Compound, Space group, System, Method, Remark, Result, lab value
BGa3P4, Pmm2, -, r²SCAN, -, cell parameter a 3.672 Å; b-axis lattice constant 7.390 Å; lattice parameter c 5.265 Å; volumetric mass density 3.997 g/cm3; mean distance to the closest neighbouring atom 2.176 Å, -
Cs3PS3, R3m, -, r²SCAN, -, cell parameter a 10.89 Å; lattice parameter c 7.021 Å; volumetric mass density 3.629 g/cm3; mean distance to the closest neighbouring atom 2.699 Å, -
sodium lithium gold fluoride NaLiAu2F8, C2/m, +3.6% biaxial strain in the (001) plane, HSE06, -, cell parameter a 9.670 Å; b-axis lattice constant 6.829 Å; lattice parameter c 7.190 Å; volumetric mass density 5.143 g/cm3; mean distance to the closest neighbouring atom 1.947 Å; shortest bond length from F to its first coordination sphere 1.910 Å, -
chalcopyrite cadmium germanium arsenide, -, -, r²SCAN, -, cell parameter a 5.981 Å; lattice parameter c 11.30 Å; volumetric mass density 5.504 g/cm3; mean distance to the closest neighbouring atom 2.496 Å; shortest bond length from Ge to its first coordination sphere 2.446 Å; maximum distance from Ge to its first-shell neighbors 2.446 Å, "a = 5.943, c = 11.217 Å (chalcopyrite, 298 K), density 5.6 g/cm³ (chalcopyrite, pycnometric)"
Al3P2Sb, I-4m2, +2% uniaxial strain along [001], r²SCAN, -, cell parameter a 4.008 Å; lattice parameter c 17.45 Å; volumetric mass density 3.135 g/cm3; mean distance to the closest neighbouring atom 2.445 Å; shortest bond length from Al to its first coordination sphere 2.411 Å; maximum distance from Al to its first-shell neighbors 2.614 Å, -
Hf3ZrSe8, P-3m1, -, r2SCAN+rVV10, -, cell parameter a 3.761 Å; lattice parameter c 24.80 Å; volumetric mass density 6.880 g/cm3; mean distance to the closest neighbouring atom 2.674 Å, -
calcium silver antimonide CaAg4Sb2, R-3m, -, r²SCAN, -, cell parameter a 4.716 Å; lattice parameter c 24.38 Å; volumetric mass density 7.586 g/cm3; mean distance to the closest neighbouring atom 2.880 Å, -
ordered Cd0.5Zn0.5S, R3m, -, r²SCAN, -, cell parameter a 3.965 Å; lattice parameter c 39.44 Å; volumetric mass density 4.490 g/cm3; mean distance to the closest neighbouring atom 2.402 Å, -
magnesium mercury zinc telluride Mg2HgZn2Te5, R3m, -, HSE06, -, cell parameter a 4.492 Å; lattice parameter c 55.20 Å; volumetric mass density 5.257 g/cm3; mean distance to the closest neighbouring atom 2.730 Å; shortest bond length from Hg to its first coordination sphere 2.804 Å; maximum distance from Hg to its first-shell neighbors 2.820 Å, -
ordered W0.25Mo0.75, Immm, -, r²SCAN, -, cell parameter a 3.156 Å; b-axis lattice constant 4.462 Å; lattice parameter c 8.923 Å; volumetric mass density 12.47 g/cm3; mean distance to the closest neighbouring atom 2.732 Å; mean interatomic distance between tungsten and its 8 nearest neighbouring atoms 2.733 Å, -
FePtNi2, F222, -, r²SCAN, -, cell parameter a 5.186 Å; b-axis lattice constant 5.187 Å; lattice parameter c 7.284 Å; volumetric mass density 12.49 g/cm3; mean distance to the closest neighbouring atom 2.584 Å; mean interatomic distance between iron and its 12 nearest neighbouring atoms 2.587 Å, -
scandium indium gallium nitride Sc3In3GaN7, R3m, -0.5% biaxial strain in the (0001) plane, r²SCAN, -, cell parameter a 3.192 Å; lattice parameter c 54.93 Å; volumetric mass density 6.652 g/cm3; mean distance to the closest neighbouring atom 2.243 Å; shortest bond length from Ga to its first coordination sphere 2.179 Å; maximum distance from Ga to its first-shell neighbors 2.181 Å, -
Zr2RuSi2, Immm, +0.5% uniaxial strain along [001], r²SCAN, -, cell parameter a 3.832 Å; b-axis lattice constant 5.276 Å; lattice parameter c 8.297 Å; volumetric mass density 6.727 g/cm3; mean distance to the closest neighbouring atom 2.564 Å; shortest bond length from Si to its first coordination sphere 2.392 Å, -
selenium oxydifluoride (SeOF2), Pca2_1, -, r2SCAN+D3(BJ), doubtful: two programs disagree under rVV10, cell parameter a 5.536 Å, "a = 5.65, b = 7.46, c = 6.24 Å (diffraction, on the paper's own axes)"
gold phosphide AuP, Imma, -, PBEsol, -, cell parameter a 3.247 Å; b-axis lattice constant 9.019 Å; volumetric mass density 9.493 g/cm3; mean distance to the closest neighbouring atom 2.267 Å, -
hexagonal chromium disilicide, -, -, HSE06, -, cell parameter a 4.351 Å; lattice parameter c 6.280 Å; volumetric mass density 5.234 g/cm3; mean distance to the closest neighbouring atom 2.440 Å; shortest bond length from Si to its first coordination sphere 2.439 Å; maximum distance from Si to its first-shell neighbors 2.516 Å, "a = 4.428, c = 6.369 Å (hexagonal CrSi2 type, 300 K), density 4.95 g/cm³ (300 K, bulk sample)"
VAl, Cmmm, -, r²SCAN, doubtful, cell parameter a 3.565 Å, -
InAl3Ga3P4Sb3, Cm, -1.5% biaxial strain in the (001) plane, HSE06, -, cell parameter a 13.48 Å; b-axis lattice constant 4.038 Å; lattice parameter c 12.42 Å; volumetric mass density 4.414 g/cm3; mean distance to the closest neighbouring atom 2.433 Å; shortest bond length from Ga to its first coordination sphere 2.358 Å, -
L12 Ir3Ti, -, -, r²SCAN, -, cell parameter a 3.851 Å; volumetric mass density 18.16 g/cm3; mean distance to the closest neighbouring atom 2.723 Å; shortest bond length from Ir to its first coordination sphere 2.723 Å; maximum distance from Ir to its first-shell neighbors 2.723 Å, a = 3.845 Å (diffraction)
GeS2Se2Sn, C2/m, -, rVV10, -, cell parameter a 6.431 Å; b-axis lattice constant 3.717 Å; lattice parameter c 11.93 Å; volumetric mass density 4.813 g/cm3; mean distance to the closest neighbouring atom 2.625 Å; mean interatomic distance between tin and its 6 nearest neighbouring atoms 2.619 Å, -
As3Ca4Cu4Sb, I4mm, at 5 GPa, r²SCAN, -, cell parameter a 5.863 Å; lattice parameter c 13.28 Å; volumetric mass density 5.537 g/cm3; mean distance to the closest neighbouring atom 2.676 Å; shortest bond length from Ca to its first coordination sphere 2.859 Å; maximum distance from Ca to its first-shell neighbors 3.396 Å, -
vanadium molybdenum oxide V2MoO8, Cm, -, r²SCAN, -, cell parameter a 18.86 Å; b-axis lattice constant 3.633 Å; volumetric mass density 3.708 g/cm3; mean distance to the closest neighbouring atom 1.717 Å; angle between the a and c axes of the conventional cell 90.01 degrees; mean interatomic distance between vanadium and its 5 nearest neighbouring atoms 1.826 Å, -
MgCd3S4, P3m1, +1.5% uniaxial strain along [0001], r²SCAN, -, cell parameter a 4.109 Å; lattice parameter c 13.60 Å; volumetric mass density 4.091 g/cm3; mean distance to the closest neighbouring atom 2.514 Å; shortest bond length from Mg to its first coordination sphere 2.465 Å; maximum distance from Mg to its first-shell neighbors 2.487 Å, -
WMo2Cr, F-43m, -, r²SCAN, -, cell parameter a 6.171 Å; volumetric mass density 12.09 g/cm3; mean distance to the closest neighbouring atom 2.672 Å; shortest bond length from Mo to its first coordination sphere 2.672 Å; maximum distance from Mo to its first-shell neighbors 2.672 Å, -
B4BiPSb2, R3m, -, r²SCAN, -, cell parameter a 3.640 Å; lattice parameter c 35.70 Å; volumetric mass density 6.404 g/cm3; mean distance to the closest neighbouring atom 2.164 Å, -
intermetallic HfTi2In, P4/mmm, -, PBEsol, -, cell parameter a 4.231 Å; lattice parameter c 4.145 Å; volumetric mass density 8.706 g/cm3; mean distance to the closest neighbouring atom 2.962 Å, -
InS3Si, P-31m, -0.5% biaxial strain in the (0001) plane, HSE06+D3, -, cell parameter a 6.157 Å; lattice parameter c 6.716 Å; volumetric mass density 3.601 g/cm3; mean distance to the closest neighbouring atom 2.231 Å; shortest bond length from In to its first coordination sphere 2.653 Å; maximum distance from In to its first-shell neighbors 2.653 Å, -
strontium diphosphate (Sr2P2O7), C2/m, -, r²SCAN, -, cell parameter a 7.167 Å; b-axis lattice constant 9.622 Å; lattice parameter c 4.771 Å; volumetric mass density 3.576 g/cm3; mean distance to the closest neighbouring atom 1.703 Å; angle between the a and c axes of the conventional cell 99.67 degrees, "Sr2P2O7 (α, Pna21): density 3.65 g/cm³ (X-ray)"
ordered BaS0.25Se0.75, Cmmm, +2.4% biaxial strain in the (100) plane, r²SCAN, -, cell parameter a 9.170 Å; b-axis lattice constant 13.50 Å; lattice parameter c 4.773 Å; volumetric mass density 4.599 g/cm3; mean distance to the closest neighbouring atom 3.301 Å; shortest bond length from Ba to its first coordination sphere 3.276 Å, -
magnesium mercury zinc telluride MgHgZn2Te4, I-4, -, r²SCAN, -, cell parameter a 6.338 Å; lattice parameter c 12.52 Å; volumetric mass density 5.719 g/cm3; mean distance to the closest neighbouring atom 2.694 Å, -
Cs3FO4Te, P-43m, +3% biaxial strain in the (111) plane, r²SCAN, -, cell parameter a 6.257 Å; volumetric mass density 4.139 g/cm3; mean distance to the closest neighbouring atom 2.368 Å; shortest bond length from F to its first coordination sphere 3.048 Å; maximum distance from F to its first-shell neighbors 3.210 Å; εzz (z normal to the (111) plane) -2.392 %, -
TiGeO4, I-4m2, -3.6% biaxial strain in the (110) plane, r²SCAN, -, cell parameter a 3.707 Å; lattice parameter c 9.265 Å; volumetric mass density 4.824 g/cm3; mean distance to the closest neighbouring atom 1.873 Å; shortest bond length from Ti to its first coordination sphere 1.911 Å; maximum distance from Ti to its first-shell neighbors 1.973 Å, -